First-principles data

| formula | symmetry | system | theory | remark | result | measured |
|---|---|---|---|---|---|---|
| Ca3Ni4B4N3 | I4/mmm | - | r²SCAN | - | formation energy -0.88 eV per atom | - |
| orthorhombic YCoSi2 | Cmcm | - | r²SCAN | - | bulk modulus 133 GPa | - |
| trigonal ZnPtCrO3 | P3m1 | - | r²SCAN+U | the magnetic order is undecided | largest atomic moment 2.47 μB; magnetisation 0.05 T; size of the spin polarisation at Fermi level 0.00 %; lead of parallel spins over the best other order 0.0 meV per magnetic atom | - |
| Li3NbTe4 | P-43m | (100) surface | r²SCAN+rVV10 | - | surface energy 0.27 J/m² | - |
| BiNbSb2Te6 | C2/m | - | r²SCAN+rVV10 | - | density 6.64 g/cm³; energy above competing phases 96 meV/atom; cohesive energy 3.19 eV/atom; states at Fermi level 0.14 per eV per atom | - |
| Co2P-type MnFeP | - | - | r²SCAN | not an altermagnet | spin polarisation of a current along its best direction 0.00 %; largest altermagnetic splitting 0.00 eV; mean altermagnetic splitting 0.000 eV | - |
| orthorhombic BaZrSe3 | Pnma | - | G0W0@r²SCAN (with r²SCAN's spin-orbit coupling added) | - | calculated least direct gap by G0W0 with spin-orbit coupling 1.19 eV; calculated excess of the least direct gap over the band gap by G0W0 with spin-orbit coupling 0.00 eV | - |
| orthorhombic HfSn3 | Pmmm | - | r²SCAN | - | volume 25.9 Å³ per atom | - |
| tetragonal La2MnPN2 | P4/mmm | - | r²SCAN | - | calculated band gap 0.06 eV | - |
| TaPd2Se4 | Pmc21 | - | r²SCAN+rVV10 | - | density 7.59 g/cm³; energy above competing phases 52 meV/atom; cohesive energy 4.61 eV/atom | - |
| CsCl-type PdBe | - | - | r²SCAN | - | density 8.62 g/cm³; energy above competing phases -42 meV/atom; cohesive energy 4.53 eV/atom; states at Fermi level 0.46 per eV per atom | density 8.54 g/cm³ (X-ray density) |
| trigonal CaSc2C2 | P-3m1 | - | the learned potential PET-MAD, at its own relaxed structure and not DFT's | - | volume in a learned potential, at its own relaxed structure 16.77 Å³ per atom; formation energy in a learned potential, at its own relaxed structures -0.306 eV per atom; energy above rivals in a learned potential, at its own relaxed structures 204 meV per atom | - |
| triclinic MgAl2B28 | P1 | (-111) face | r²SCAN | - | surface energy 2.04 J/m² | - |
| orthorhombic La3MoAs5 | Pbam | - | r²SCAN+rVV10 | - | volume 24.7 Å³ per atom | - |
| hexagonal La7Ga3 | P63mc | - | r²SCAN | - | volume 32.8 Å³ per atom | - |
| tetragonal YFeC | P42/mmc | - | GGA-PBEsol | - | density 5.82 g/cm³; energy above competing phases 83 meV/atom; states at Fermi level 0.86 per eV per atom | - |
| hexagonal SrMo6Se6 | P-6 | start: HSE06 | GW (G0W0@HSE06) | - | calculated band gap 0.40 eV | - |
| tetragonal LiMn2CuAs2 | P4/nmm | - | r²SCAN | - | formation energy -0.46 eV per atom | - |
| cubic NaBaTaTcO6 | F-43m | - | HSE | - | formation energy -2.48 eV per atom | - |
| monoclinic CaLa2Po4 | P2/m | - | r²SCAN | - | calculated least direct gap 1.02 eV | - |
| monoclinic Zr2TiO6 | C2/c | (310) face | r²SCAN | - | surface energy 0.88 J/m² | - |
| tetragonal TaVFe2SnSb | P-4m2 | - | r²SCAN | - | density 9.22 g/cm³; energy above competing phases 137 meV/atom; cohesive energy 4.64 eV/atom; states at Fermi level 0.60 per eV per atom | - |
| cubic CdF2 | - | - | a learned potential, harmonic, on a structure that the potential relaxed and DFT didn't | - | lowest optical phonon at Γ (negative if imaginary) by a learned potential 226 cm⁻¹; highest phonon at Γ without the LO shift by a learned potential 324 cm⁻¹; lowest phonon among the waves that double the cell (negative if imaginary) by a learned potential 86 cm⁻¹; most imaginary phonon (negative, or 0 if there is none) by a learned potential 0 cm⁻¹; top of the phonon spectrum by a learned potential 426 cm⁻¹; mean phonon frequency by a learned potential 231 cm⁻¹ | highest zone-centre phonon 315 cm⁻¹ (300 K, Raman scattering) |
| rhombohedral LaMnNi2 | R-3m | - | r²SCAN | - | largest atomic moment 3.59 μB; magnetisation 0.70 T; size of the spin polarisation at Fermi level 22 %; lead of parallel spins over the best other order 41 meV per magnetic atom | - |
| In2MoO3 | P1 | - | r²SCAN | - | formation energy -1.54 eV per atom | - |
| FeF4 | I41/amd | - | r²SCAN | - | magnetic moment 0.00 μB per atom | - |
| orthorhombic Ga2SiTe5 | Pnnm | - | r²SCAN+rVV10 | - | magnetic moment 0.00 μB per atom | - |
| hexagonal InGe3N5 | P-6m2 | - | r²SCAN | - | density 6.42 g/cm³; energy above competing phases 277 meV/atom; cohesive energy 4.09 eV/atom; states at Fermi level 0.01 per eV per atom | - |
| cubic PbNi6O8 | Fm-3m | - | r²SCAN+U | - | magnetic moment 0.00 μB per atom | - |
| monoclinic YGeO3 | P21/m | ISPIN = 1 | r²SCAN | - | volume 14.3 Å³ per atom | - |
| Mg19SbC2ON7S2 | P63/mmc | - | r²SCAN | - | shear modulus 55 GPa; Young's modulus 140 GPa | - |
| triclinic SrCu4O3 | P-1 | - | r²SCAN | - | magnetic moment 0.00 μB per atom | - |